First-principles data

ZrSiO4 (space group I41/amd) (-3% uniaxial strain along [110]) was studied in PBE0@PBE, where its calculated smallest valence-to-conduction band gap at the same k-point equals 7.811 eV. Within GGA-PBE, ordered Na₃.₅Li₀.₅B₂O₅ (space group P1) (+2% (001) biaxial strain) is found to have a strain energy per atom of 1.017 meV per atom and an average in-plane stress (tensile positive) of 0.649 GPa. Within GGA-PBEsol, Ge₂SeSO₆ (space group Pm) is found to have a formation energy of -1.06 eV/atom. In the lab, unstrained Mn2Ca3O7 (Cmcm) shows a volume of 11.21 Å³/atom (diffraction). Mn₂Ca₃O₇ (space group Cmcm) (-2.4% [001] uniaxial strain) was studied in MACE-MPA-0+D3(BJ) (machine-learned potential), where its volume equals 11.3 Å3/atom.